rhombohedral ordered Zr₀.₅Ti₀.₅N (R3̄m) | DFT-LDA (remark: doubtful: it includes the strain energy of another functional's geometry) | energy of formation: -2.14 eV/atom
cubic SrTiO₃, +2.4% uniaxial strain along [111], other dimensions held | GGA-PBEsol | mean distance to the nearest neighbour: 2.120 Å | shortest distance from O to its first shell of neighbours: 1.962 Å | longest distance from O to its first shell of neighbours: 1.962 Å
cubic Hf₄CN₃ (Pm3̄m) | SCAN | energy of formation: -1.80 eV/atom
rhombohedral ScTe₂Sb₃Se (R3m) | PBE+D3(BJ) | volume: 27.9 Å³/atom
cubic ordered Ga₀.₂₅Al₀.₇₅N (P4̄3m), -2% biaxial strain in the (001) plane | MACE-MPA-0 (machine-learned potential) | energy relative to the unstrained cell: 7.774 meV/atom | mean in-plane stress, positive in tension: -5.865 GPa
trigonal GeSi₇C₇Sn (P3m1), -0.5% uniaxial strain along [0001] | GGA-PBEsol | density of states within about 0.4 eV of the Fermi level: 0.134 states/eV per atom | energy relative to the unstrained cell: 0.386 meV/atom | uniaxial stress, positive in tension: -2.035 GPa
tetragonal BaCuTeF (P4/nmm) | r²SCAN+D3(BJ) | volume: 22.6 Å³/atom
orthorhombic ordered Ge₀.₄Si₀.₆ (Imm2), -0.5% uniaxial strain along [001] | GGA-PBEsol (remark: doubtful: the gap is so narrow that the bands may be inverted) | hole mass (harmonic mean over directions): 0.166 m_e
trigonal Bi₂Se (P3̄m1) | r²SCAN+D3(BJ) | volume: 30.9 Å³/atom
rhombohedral Sc₂O₃ (R3̄c) | HSE | calculated band gap: 6.06 eV; vs experimental value: Sc2O3 (Ia-3): band gap 6.0 eV (approximate)
TaHfN (P4/nmm) | GGA-PBE | density of states within about 0.2 eV of the Fermi level: 0.473 states/eV per atom
orthorhombic ordered Ta₀.₅Nb₀.₅N (Pmm2) | DFT-LDA | lowest optical phonon at the zone centre (negative if imaginary): 212.7 cm⁻¹
orthorhombic Pb₃Se₂Te (Immm), -0.8% uniaxial strain along [010] | DFT-LDA | hole mass (harmonic mean over directions): 0.116 m_e
zinc-blende GaN (F4̄3m), +3% uniaxial strain along [111], other dimensions held | PET-MAD-S 1.6 (machine-learned potential) | energy relative to the unstrained cell: 12.37 meV/atom | uniaxial stress, positive in tension: 11.33 GPa
rhombohedral Ga₅Bi (R3̄m) | GGA-PBEsol (remark: doubtful: it includes the strain energy of another functional's geometry) | energy of formation: 0.08 eV/atom
trigonal NbSi₃C₂Ge₂ (P3m1), at 4 GPa | PW91 | density of states within about 0.4 eV of the Fermi level: 0.370 states/eV per atom
tetragonal ordered Ba₀.₅Ca₀.₅HfO₃ (P4/mmm) | GGA-PBEsol | density: 7.552 g/cm³ | lattice constant a: 4.108 Å
tetragonal Al₃PAs₂ (I4̄m2) | GGA-PBE | energy of formation: -0.53 eV/atom
hexagonal YCo₄B (P6/mmm) | LAK | density of states within about 0.4 eV of the Fermi level: 0.712 states/eV per atom | spin polarisation near the Fermi level: -54.26 % | largest spin moment on one atom: 2.001 μB; vs experimental value: ordered moment 0.6 μB (powder, for Co, neutron diffraction)
tetragonal ordered CsGeCl₁.₅I₁.₅ (P4̄m2) | HSE06@PBE | calculated band gap: 0.81 eV
tetragonal CaF₂ (P4₂/mnm), +2.4% biaxial strain in the (001) plane | r²SCAN | energy relative to the unstrained cell: 4.790 meV/atom | mean in-plane stress, positive in tension: 2.390 GPa
C14 Laves phase TaCo₂ | PET-OMat-S (machine-learned potential) | volume: 12.6 Å³/atom; vs experimental value: TaCo2 (Fd-3m): volume 12.59 Å³/atom (diffraction)
triclinic CuPbF₆ (P1̄) | GGA-PBEsol | volume: 14.7 Å³/atom
hexagonal InB₅N₆ (P6̄2m) | PBE+D3(BJ) (remark: doubtful) | hole mass (harmonic mean over directions): 0.750 m_e
tetragonal SrTi₂HfO₆ (P4/mmm) | GGA-PBEsol | volume: 11.3 Å³/atom
orthorhombic ordered Ta₀.₅Nb₀.₅P (Imm2), Imm2 order with 17% unlike pairs | GGA-PBEsol | volume: 15.5 Å³/atom
cubic Mo₃Ag (Pm3̄m) | PET-OMat-S (machine-learned potential) | volume: 15.9 Å³/atom
nitratine (NaNO₃) | GGA-PBEsol | volume: 12.4 Å³/atom; vs experimental value: volume 12.48 Å³/atom (293 K, diffraction)
monoclinic In₅AlSb₆ (Cm), -0.75% uniaxial strain along [010] | GGA-PBE | energy relative to the unstrained cell: 0.256 meV/atom | uniaxial stress, positive in tension: -0.367 GPa
Zr4N4SO (Cm), on the lattice of Ti4N4SO | HSE (remark: doubtful: a control may not isolate what it is meant to, or may not be quite as described) | calculated band gap: 3.14 eV
orthorhombic Al₃AsSb₂ (Imm2) | r²SCAN | mean electron mass: 0.36 m_e
SiWO5 (I4mm) | SevenNet-l3i5 (machine-learned potential) | volume: 15.4 Å³/atom